formula  space group  lab value  functional  bulk modulus K [GPa]
trigonal BiAl(BO₃)₂  P3̄1c, trigonal  -  r2SCAN meta-GGA  172
cubic Hf₁₅N₁₆  Im3̄m, cubic  -  r2SCAN meta-GGA  266
tetragonal KRh₈Sb₅  P4/mmm, tetragonal  -  r2SCAN meta-GGA  67
monoclinic Ni₃Sb₂S₂  C2/m, monoclinic  -  r2SCAN meta-GGA  73
Ta4CN3  P-6m2  -  r2SCAN meta-GGA  343
orthorhombic Ce₄Ni₃N₇  Immm, orthorhombic  -  r2SCAN+rVV10  206
HfTiAu2  P4mm  -  r2SCAN meta-GGA  147
cubic Mn₆TiO₈  Fm3̄m, cubic  -  r2SCAN meta-GGA  144
orthorhombic Al₃BO₆  Pnma, orthorhombic  -  r2SCAN+rVV10  234
orthorhombic Al₂SnS₄  Pccn, orthorhombic  -  r2SCAN+rVV10  28
orthorhombic TaCoNi₂  Amm2, orthorhombic  -  r2SCAN meta-GGA  231
orthorhombic hafnium dioxide (HfO₂)  Pbca, orthorhombic  bulk modulus = 220 GPa (at room temperature, by x-ray diffraction under pressure)  r2SCAN meta-GGA  225
trigonal NiCuAl₃  P3̄m1, trigonal  -  r2SCAN meta-GGA  129
orthorhombic HfMoCo₂Si₂  Cmc2₁, orthorhombic  -  r2SCAN+rVV10  227
monoclinic U₃V₂O₁₁(SeO₄)₃  C2, monoclinic  -  r2SCAN+rVV10  26
HfGe  Fm-3m  -  r2SCAN meta-GGA  122